Computed values

Compound & Symmetry & Case & Functional & Remark & Result & measured \\
\hline
In$_4$SeS$_3$ & P1 & +1.5% biaxial strain in the (001) plane & r2SCAN+D3(BJ) & - & unit-cell edge length a 6.137 Å; lattice parameter b 6.146 Å; c 6.094 Å; mass density 5.226 g/cm³; mean nearest-neighbour distance 2.568 Å; minimum distance from Se to its nearest neighbors 2.658 Å & - \\
cubic MgPb$_2$TeO$_6$ & - & - & B3LYP & doubtful: the step to a band edge, which was taken from another method's bands, may not hold here & theoretical bandgap energy 4.4 eV & - \\
AlB$_6$N$_4$P$_3$ & Cm & - & LAK & doubtful: it includes the strain energy of another functional's geometry & formation enthalpy -0.4 eV/atom & - \\
Hf$_2$TiNiSi$_8$ & Pm & +1.5% biaxial strain in the (001) plane & PBEsol & - & longest center-to-vertex distance in the Ni coordination polyhedron 2.406 Å; ε$_⊥$ (normal to the (001) plane) -1.397 % & - \\
TaC & P63mc & on the lattice of TaN & LAK & - & density of states within about 0.2 eV of the Fermi energy 0.683 states/eV per atom; mean Fermi velocity ⟨v$_F$⟩ 4.146 10⁵ m/s & - \\
HfZrO4 & I41/a & - & PBEsol & - & mass density 8.402 g/cm³; mean nearest-neighbour distance 2.070 Å; unit-cell edge length a 5.056 Å; c 10.32 Å; smallest separation between any zirconium atom and another atom 2.070 Å & - \\
hexagonal close-packed Rh & - & +1.6% uniaxial strain along [11-20] & GFN1-xTB (tight binding) & without LO-TO splitting & ω$_{max}$(Γ) 184 1/cm & - \\
HfV$_3$O$_8$ & Immm & - & PBE & - & magnetization M 0.2 Bohr magnetons per atom & - \\
alpha-Ga$_2$O$_3$ & - & +0.75% uniaxial strain along [1-100] & PBEsol & - & mean transverse normal strain -0.237 % & - \\
CrZrN2 & P4/mmm & - & HSE06 & - & magnetization M 0.7 Bohr magnetons per atom & - \\
Pb$_5$HgS$_6$ & P$\bar{6}$m2 & - & LDA & without LO-TO splitting & ω$_{max}$(Γ) 273 1/cm & - \\
Co & Fm-3m & - & LDA & - & V/N 10 Å³/atom & volume 11.13 Å³/atom (diffraction) \\
InS & - & sheet & PBEsol & - & mean nearest-neighbour distance 2.522 Å; z$_{max}$ − z$_{min}$ of the atomic positions 3.112 Å; unit-cell edge length a 3.881 Å; lattice parameter b 10.94 Å; mean bond length between the S site and its 3 nearest neighbours 2.538 Å & - \\
Zr$_3$Ag & Pm$\bar{3}$m & -1.5% biaxial strain in the (001) plane, other dimensions held & revPBE & - & density of states within about 0.2 eV of the Fermi energy 1.355 states/eV per atom; mean Fermi velocity ⟨v$_F$⟩ 2.719 10⁵ m/s; energy difference ΔE with respect to the unstrained lattice 7.337 meV per atom; mean in-plane stress (negative in compression) -3.264 GPa & - \\
Nb$_2$Se$_2$STe & - & free-standing 2D crystal, +2% uniaxial strain in its plane, at right angles to a shortest lattice vector & PBEsol & - & unit-cell edge length a 3.396 Å; lattice parameter b 6.104 Å; mean nearest-neighbour distance 2.548 Å; z$_{max}$ − z$_{min}$ of the atomic positions 3.462 Å; minimum distance from Nb to its nearest neighbors 2.434 Å; longest center-to-vertex distance in the Nb coordination polyhedron 2.821 Å & - \\
WCrP4 & Cm & - & MACE-MPA-0 (machine-learned potential) & - & V/N 14 Å³/atom & - \\
W2MoReSe8 & P3m1 & at 4 GPa & PBE+D3(BJ) & - & density of states within about 0.4 eV of the Fermi energy 0.244 states/eV per atom; max. atomic spin moment m$_s$ 0.001 μB & - \\
Mg$_2$GeSiO$_6$ & R3 & +1% biaxial strain in the (0001) plane & PBEsol & - & unit-cell edge length a 4.921 Å; c 13.60 Å; mass density 4.285 g/cm³; mean nearest-neighbour distance 1.869 Å; minimum distance from Si to its nearest neighbors 1.793 Å; longest center-to-vertex distance in the Si coordination polyhedron 1.858 Å & - \\
SrAl2ZrO6 & I-42m & - & r2SCAN & - & formation enthalpy -3.4 eV/atom & - \\
LaY$_3$O$_6$ & R3 & +2.4% biaxial strain in the (0001) plane, other dimensions held & PBEsol & - & energy difference ΔE with respect to the unstrained lattice 18.85 meV per atom; mean in-plane stress (negative in compression) 8.324 GPa & - \\
Ga$_2$AlP$_3$ & I$\bar{4}$m2 & -2.4% biaxial strain in the (001) plane, other dimensions held & GFN1-xTB (tight binding) & - & lowest zone-centre optic mode frequency (negative when imaginary) 84.53 1/cm & - \\
MoSSe & P63mc & +0.8% biaxial strain in the (0001) plane & PBE0 & - & theoretical E$_g$^dir 2.812 eV & - \\
Na$_2$LiScF$_6$ & Fm$\bar{3}$m & - & r2SCANh & - & theoretical E$_g$^dir 8.132 eV & - \\
TaNb$_2$C$_3$ & Immm & +0.5% biaxial strain in the (001) plane & SevenNet-0 (machine-learned potential) & - & energy difference ΔE with respect to the unstrained lattice 0.826 meV per atom; mean in-plane stress (negative in compression) 2.321 GPa & - \\